crystal; symmetry; case; theory; calculated band gap [eV]; experiment
GeSi2O6; C2; +2.4% uniaxial strain along [001], other dimensions held; HSE06@PBE; 6.62; -
trigonal ordered Cd₀.₂₅Zn₀.₇₅S; P3m1, no. 156; -; DFT-PBEsol; 1.34; Cd0.25Zn0.75S (alloy, P63mc): band gap = 3.2 eV (film, optical absorption)
Mg2SnBr6; -; sheet, +1.6% biaxial strain in its plane; HSE03; 3.52; -
molybdenum disulfide (MoS₂); -; ultrathin sheet; DFT-r2SCAN; 1.69; -
orthorhombic Fe1 I1 Sb1; Pmn2₁, no. 31; -; DFT-PBEsol; 0.23; -
monoclinic Cd1 Mg6 O8 Zn1; C2/m, no. 12; +2.25% [100] uniaxial strain; revPBE; 2.48; -
trigonal Be1 Te4 Zn3; P3m1, no. 156; -; PBE0@PBE; 3.23; -
ZrGeO4; Cmmm; -; HSE06@PBE; 3.23; -